Computed values

formula  symmetry  system  observed  theory  remark  calculated energy gap [eV]
O2SrTi  R3m, no. 160  fixed SrZrO2 cell  -  vdW-DF-C09  -  0.00
AgCuCl2  P3m1  +2.4% biaxial strain in the (0001) plane  -  LDA  -  0.36
CuPt-ordered GaInSb2  -  -1% [11-20] uniaxial strain  unstrained Ga0.5In0.5Sb (alloy, F-43m): band gap 0.34 eV  AM05  -  0.00
KAgBrI  R3m  -  -  GLLB-SC  -  4.02
Cl6PbPt  R-3m, no. 166  -  -  PBE  -  1.48
Pb7S5Te2  C2/m, no. 12  +1.5% [010] uniaxial strain  -  HSE06@PBE  doubtful: the step to a band edge, which was taken from another method's bands, may not hold here  0.61
MoS2Se2W  P-6m2, no. 187  uniaxial ε_[1-100] = +1.5%, ε⊥ = 0  MoS2Se2W (alloy, P63/mmc): optical gap 1.74 eV (nanostructure, UV-Vis absorbance)  GW (G0W0@PBE)  doubtful  1.06
Al2MgO6Zr  R32, no. 155  at a pressure of 3 GPa  -  HSE06@PBE  -  5.65